{"formula": "LaRhGa4Si2", "sg": "P4/mmm", "xc": "DFT-HSE06", "calculated band gap [eV]": 0.0}
{"formula": "Ba2BiVN4", "sg": "P4mm", "case": "under 4 GPa pressure", "xc": "DFT-PBEsol", "volume [Å³/atom]": 17}
{"formula": "C12H16NiO2S8", "sg": "P-1", "case": "under 4 GPa pressure", "xc": "r²SCAN+D3(BJ)", "longest distance from C to its first shell of neighbours [Å]": 1.387, "change in volume [%]": -16.41}
{"formula": "Ni3Te4", "sg": "R-3m", "case": "under 10 GPa pressure", "xc": "HISS", "density of states within about 0.2 eV of the Fermi level [states/eV per atom]": 0.469}
{"formula": "Cu4InGaAl2S8", "sg": "Amm2", "case": "uniaxial strain ∥ [100]: +1%", "xc": "DFT-HSE06", "calculated smallest direct gap [eV]": 1.929}
{"formula": "YScGaN3", "sg": "Imm2", "case": "under 10 GPa pressure", "xc": "GW (G0W0 from PBE)", "calculated smallest direct gap [eV]": 2.356}
{"formula": "MgGa2SiN4", "sg": "Pmm2", "xc": "DFT-r2SCAN", "volume [Å³/atom]": 11}
{"formula": "SnGe5Se5Te", "sg": "P3m1", "xc": "DFT-PBEsol", "energy of formation [eV/atom]": -0.3}
{"formula": "C2H6Mg", "sg": "P2_1/c", "xc": "mBEEF", "hole mass (harmonic mean over directions) [m_e]": 2.177}
{"formula": "PdAl", "sg": "Cmcm", "xc": "DFT-PBEsol", "remark": "doubtful: the cell isn't fully relaxed", "volume [Å³/atom]": 15}
{"formula": "NbPt2", "sg": "Immm", "xc": "DFT-HSE06", "density of states within about 0.2 eV of the Fermi level [states/eV per atom]": 0.412, "mean Fermi velocity [10⁵ m/s]": 7.987, "shear modulus (Hill average) [GPa]": 123.0, "Young's modulus (Hill average) [GPa]": 320.7, "Poisson's ratio (Hill average)": 0.304, "longitudinal speed of sound in a polycrystal [km/s]": 5.051}
{"formula": "In4SiS4", "sg": "Cc", "case": "uniaxial strain ∥ [010]: -2%", "xc": "DFT-PBEsol", "hole mass (harmonic mean over directions) [m_e]": 0.308, "energy relative to the unstrained cell [meV/atom]": 0.721, "uniaxial stress, positive in tension [GPa]": -0.377}
{"formula": "MgCd3S4", "sg": "I-42m", "xc": "CAM-B3LYP", "calculated band gap [eV]": 5.3}
{"formula": "SnSb2Te4", "sg": "R-3m", "case": "under 4.5 GPa pressure", "measured": "SnSb2Te4 (R-3m) at ambient pressure: volume 31.94 Å³/atom (diffraction)", "xc": "rev-vdW-DF2", "volume [Å³/atom]": 30}
{"formula": "C24H20ClNO2S2", "sg": "P-1", "xc": "rev-vdW-DF2", "remark": "doubtful", "mean electron mass [m_e]": 6.55}
{"formula": "PtNiAl2", "sg": "Pm-3m", "xc": "vdW-DF2", "remark": "doubtful: it includes the strain energy of another functional's geometry", "energy relative to the Fm-3m order [meV/atom]": 10.17}
{"formula": "ZnInGaSnN4", "sg": "Aem2", "case": "Cm order with 100% unlike pairs", "xc": "DFT-r2SCAN", "density [g/cm³]": 6.548, "mean distance to the nearest neighbour [Å]": 2.015, "lattice constant a [Å]": 6.745, "lattice constant b [Å]": 6.703, "lattice constant c [Å]": 9.528}
{"formula": "A15 V3Si", "case": "uniaxial strain ∥ [110]: -1%", "measured": "unstrained V3Si (Pm-3n): volume 13.03 Å³/atom (diffraction)", "xc": "CHGNet 0.3.0 (machine-learned potential)", "volume [Å³/atom]": 13}
{"formula": "Cr4InGa", "sg": "P4/nmm", "xc": "PET-OMat-S (machine-learned potential)", "energy of formation [eV/atom]": 0.1}
{"formula": "Ga2TeS", "sg": "P3m1", "case": "P3m1-type order, 33% pairs of dissimilar atoms", "xc": "PBEsol+D3(BJ)", "remark": "doubtful: it includes the strain energy of another functional's geometry", "energy relative to the P63mc order [meV/atom]": -0.390}
{"formula": "L21 MnCo2Ge", "measured": "formation enthalpy -127 kJ/mol (give or take 0.031, at 298 K, by direct synthesis calorimetry)", "xc": "RPA@PBEsol", "remark": "doubtful: it includes the strain energy of another functional's geometry", "energy of formation [eV/atom]": -0.2}
{"formula": "B2Al2NP3", "sg": "P3m1", "xc": "LAK", "energy of formation [eV/atom]": -0.5}
{"formula": "Y4Hf3Zr3O18", "sg": "Cm", "case": "under 2.5 GPa pressure", "xc": "DFT-PBEsol", "calculated band gap [eV]": 2.8}
{"formula": "Cu4Cd2HfSnS8", "sg": "Amm2", "case": "uniaxial strain ∥ [100]: +0.8%", "xc": "DFT-HSE06", "calculated smallest direct gap [eV]": 1.680, "energy relative to the unstrained cell [meV/atom]": 0.242, "uniaxial stress, positive in tension [GPa]": 0.558}